Calculated properties

We ran optB88-vdW on TaNbCN (space group P3m1) (+2.4% biaxial strain in the (0001) plane) and found that its electronic DOS in a window of about ±0.2 eV centered on the Fermi energy is 0.649 states/eV per atom.

When ScLuAl$_{2}$O$_{6}$ (space group P2$_{1}$/c, #14) (pressurized to 9 GPa) is calculated with PET-MAD-S 1.6 (machine-learned potential), the mean atomic volume is 10.3 Å³ per atom.

We ran r2SCAN meta-GGA on Pb$_{2}$SnTiO$_{6}$ (space group P4/mmm, #123) (remark: doubtful) and found that its electron effective mass is 0.77 m_0.

We ran DFT (PBE) on Sc$_{2}$AlN$_{3}$ (space group Immm, #71) (remark: without LO-TO splitting) and found that its highest Γ-point phonon frequency is 610 cm^-1.

We ran PET-MAD-S 1.6 (machine-learned potential) on ZrTa$_{3}$Si$_{2}$ (space group Pmc2$_{1}$, #26) and found that its lowest optical phonon frequency at Γ (imaginary shown as negative) is 98.34 cm^-1.

We ran DFT (PBE) on a sheet of AlGa2Sb3S9 (remark: doubtful) and found that its ionization potential (IP) is 5.83 eV.

When Ga2Al2As3Sb (space group Pm) is calculated with HSE06 hybrid DFT, the calculated smallest direct gap is 1.380 eV.

We ran RPBE on PtNiSi2 (space group Pmn21) (-0.75% uniaxial strain along [010]) and found that its calculated energy band gap is 0.00 eV.

When ZrMoN2 (space group P-6m2) is calculated with DFT (PBEsol) (remark: without LO-TO splitting), the highest Γ-point phonon frequency is 610 cm^-1.

We ran PBE+D3 on Mg$_{3}$Zn$_{4}$O$_{7}$ (space group R3m, #160) (ordered, space group R3m, 43% unlike pairs) and found that its calculated smallest direct gap is 1.528 eV.

When a sheet of ZrSn3S8 (-0.75% uniaxial strain in its plane, at right angles to a shortest lattice vector) is calculated with DFT-LDA, the CBM depth below vacuum is 6.17 eV.

We ran PET-OMat-S+D3(BJ) (machine-learned potential) on wurtzite ZnO (under uniaxial strain of -1.5% in the [11$\bar{2}$0] direction) and found that its lowest optical phonon frequency at Γ (imaginary shown as negative) is 93.11 cm^-1.

Experiment gives BP (F-43m) a volume of 11.68 Å³/atom (diffraction). We ran rev-vdW-DF2 on BP (space group P$\bar{6}$m2, #187) and found that its mean atomic volume is 15.9 Å³ per atom.

When In$_{2}$GaAlN$_{4}$ (space group P2$_{1}$, #4) is calculated with DFT (PBEsol) (remark: without LO-TO splitting), the highest Γ-point phonon frequency is 696 cm^-1.

When WS$_{3}$ (space group P4/ncc, #130) is calculated with HSE06 hybrid DFT, the calculated smallest direct gap is 1.468 eV.

We ran DFT (PBEsol) on ordered Mg$_{0.5}$Zn$_{0.5}$O (space group P$\bar{3}$m1, #164) (under uniaxial strain of -2.4% in the [11$\bar{2}$0] direction) and found that its electron effective mass is 0.30 m_0.

We ran DFT (PBEsol) on Pb2CuIn (space group P4/mmm) and found that its incompressibility is 57 GPa.

When CdZnTe2 (space group P3m1) is calculated with DFT (PBE), the electron effective mass is 0.06 m_0.

We ran PBEsol0 on Mg$_{2}$ZrSiO$_{6}$ (space group R3, #146) and found that its calculated smallest direct gap is 7.077 eV.

As measured, MgO (Fm-3m) has a band gap of 7.6 eV. We ran HSE06 hybrid DFT on zincblende MgO and found that its calculated energy band gap is 5.23 eV.

In experiments on InN (P63mc), the Vickers hardness is 11.2 GPa and the Debye temperature is 660 K (calorimetric, fit over narrow temperature range, heat capacity Debye fit). In experiments on InN (P63mc), the C44 is 55 GPa (film, grazing-incidence inelastic x-ray scattering). When wurtzite InN is calculated with GFN1-xTB (tight binding), the elastic stiffness coefficient c$_{44}$ is 22.84 GPa, the Poisson's ratio from the Hill-averaged bulk and shear moduli is 0.335, the Vickers hardness (empirical model) is 4.311 GPa, the longitudinal sound speed in the polycrystalline material is 4.325 km/s, the polycrystalline transverse sound velocity is 2.156 km/s and the Θ$_{D}$ (elastic) is 277.9 K.

When CuBr (sphalerite, F-43m) is measured, the density is 5.26 g/cm³ (shock-synthesized, metastable contracted cell). When CuBr-IV (space group P4/nmm) is calculated with PBE+D3(BJ), the ρ$_{calc}$ is 5.673 g/cm3, the average nearest-neighbor distance ⟨d$_{NN}$⟩ is 2.507 Å, the lattice parameter along the a axis is 3.808 Å, the c-axis lattice parameter is 5.791 Å and the mean bond length between the Br site and its 4 nearest neighbours is 2.507 Å.

We ran PET-MAD-S 1.6 (machine-learned potential) on AlB$_{3}$N$_{2}$P$_{2}$ (space group Cm, #8) and found that its mean atomic volume is 10.1 Å³ per atom.

We ran GW (G0W0 from PBE) on ordered Sn$_{0.75}$Ge$_{0.25}$O (space group Cm, #8) (remark: doubtful: the cell's symmetry or starting geometry may have kept it from a lower structure) and found that its calculated smallest direct gap is 2.153 eV.

When HfCoNiSi$_{2}$ (space group Cmme, #67) is calculated with r2SCAN meta-GGA, the lattice parameter along the a axis is 5.242 Å, the b is 9.627 Å, the c-axis lattice parameter is 5.216 Å, the ρ$_{calc}$ is 8.890 g/cm3 and the average nearest-neighbor distance ⟨d$_{NN}$⟩ is 2.350 Å.

We ran PET-OMat-S (machine-learned potential) on Zr$_{5}$VC$_{4}$ (space group P$\bar{3}$m1, #164) and found that its ΔE$_{f}$ is -0.62 eV/atom.

We ran SevenNet-l3i5 (machine-learned potential) on Mg5Zn2Se7 (space group Immm) (remark: without LO-TO splitting) and found that its highest Γ-point phonon frequency is 248 cm^-1.

Experimentally, LaNi5Sn (P63/mmc) has a = 4.971, c = 19.99 Å (CeNi5Sn type). We ran DFT (PBE) on LaNi$_{5}$Sn (space group P6$_{3}$/mmc, #194) and found that its lattice parameter along the a axis is 4.942 Å and its c-axis lattice parameter is 19.86 Å.

We ran GFN1-xTB (tight binding) on cubic BAs (space group F-43m) (+3.38% shear strain between [001] and [110]) and found that its lowest optical phonon frequency at Γ (imaginary shown as negative) is 686.6 cm^-1.

We ran PET-OMat-S (machine-learned potential) on Pb$_{2}$NbTiO$_{6}$ (space group P4/mmm, #123) and found that its mean atomic volume is 13.3 Å³ per atom.

We ran PET-MAD-S 1.6 (machine-learned potential) on Zr$_{2}$TiN$_{3}$ (space group P2$_{1}$/m, #11) and found that its ΔE$_{f}$ is -1.94 eV/atom.

When Cu (Fm-3m) is measured, the volume is 11.81 Å³/atom (diffraction). When Cu (space group Fd$\bar{3}$m, #227) is calculated with GFN1-xTB (tight binding), the mean atomic volume is 14.8 Å³ per atom.